r2SCAN predicts that CuPbIO6 in P312, No. 149 has a total magnetic moment per atom of 0.00 μB/atom.
r²SCAN+rVV10 predicts that half-Heusler SnRhNb has a formation energy per atom of -0.58 eV/atom.
r2SCAN predicts that CuAgCs2F5 in I4mm, No. 107 has a total magnetic moment per atom of 0.00 μB/atom.
r²SCAN+U+rVV10 gives VNbCs2Br6 in P-6m2, No. 187 a theoretical density of 4.72 g/cm^3.
r2SCAN predicts that LaAuSi in Imma has a formation energy per atom of -0.87 eV/atom.
r2SCAN predicts that Be2Os2U in I4/mmm, No. 139 has a theoretical density of 14.52 g/cm^3, a cohesive energy of 6.01 eV/atom and a DOS(E_F) of 0.80 per eV per atom.
r²SCAN+U predicts that MnCoF5 in C2/c, No. 15 has a calculated energy band gap of 0.71 eV.
r2SCAN gives FeUAs2 in P4/nmm, No. 129 a formation energy per atom of -0.69 eV/atom.
r2SCAN gives SrNi5 in Cmcm a theoretical density of 6.98 g/cm^3, an energy relative to competing phases of 53 meV per atom, a cohesive energy of 4.14 eV/atom and a DOS(E_F) of 1.07 per eV per atom.
r²SCAN+rVV10 gives Pd2SiS4 in P4/nmm, No. 129 a total magnetic moment per atom of 0.00 μB/atom.
HSE06 predicts that BaThO3 in Pm-3m has a calculated energy band gap of 4.62 eV.
In the lab, RhTeCl (Cm) shows a band gap of 0.7 eV (295 K, transmission EELS onset). HSE06 gives RhTeCl in P6_3/mmc, No. 194 a calculated energy band gap of 1.48 eV.
r²SCAN+rVV10 predicts that TaAg2KS4 in Ama2, No. 40 has a theoretical density of 4.39 g/cm^3, an energy relative to competing phases of 28 meV per atom and a cohesive energy of 4.33 eV/atom.
the RPA on the volume (on PBEsol's orbitals) gives zinc-blende AlP in F-43m a V_RPA of 20.57 Å3/atom.
HSE06 predicts that La3SbO3F3 in R3m, No. 160 has a calculated smallest valence-to-conduction band separation at the same k-point of 2.54 eV.
r2SCAN gives BeLiBO3 in P1, No. 1 a formation energy per atom of -2.64 eV/atom.
PBEsol gives Li3NbO4 in P63mc a formation energy per atom of -2.45 eV/atom.
r²SCAN+U gives V2AuF3 in I4/mmm, No. 139 a calculated energy band gap of 0.00 eV.
PBEsol+DMFT at 600 K with a fixed double counting, paramagnetic gives PdCo3N in Pm-3m, No. 221 (double counting: fixed, kelvin: 600) an E_g (DMFT, paramagnetic) of 0.0 eV, a DFT+DMFT mass enhancement factor of 2.8, an electronic specific heat coefficient γ per formula unit from dynamical mean-field theory of 110.2 mJ/(mol K²), a max. long-lived local moment m_z (DMFT, PM phase) of 1.0 μ_B and a maximum root-mean-square z component of the instantaneous local moment in DMFT of 1.69 μ_B.
r2SCAN predicts that PdSnBi in F-43m has a total magnetic moment per atom of 0.00 μB/atom.
r²SCAN+U+rVV10 gives WVCl5 in C2/m, No. 12 a calculated smallest valence-to-conduction band separation at the same k-point of 3.27 eV.
When CrF2 (P21/c) is measured, the ordered moment is 4 μB (distorted rutile, for Cr). r²SCAN+U+rVV10 predicts that chromous fluoride in P2_1/c, No. 14 has a max. atomic moment of 3.11 μ_B, a magnetisation μ_0M of 1.21 T and a FM stabilisation energy against the most favourable competing order of 2.1 meV per magnetic atom.
Measurements on Na3SbO4 (P2/c) find a volume of 12.21 Å³/atom (diffraction). r2SCAN predicts that trisodium antimonate in P2/c, No. 13 has a V/N of 12.1 Å3/atom.
r²SCAN+rVV10 gives MnBa3Se5 in I4/mcm, No. 140 a theoretical density of 5.32 g/cm^3, an energy relative to competing phases of 81 meV per atom and a cohesive energy of 4.39 eV/atom.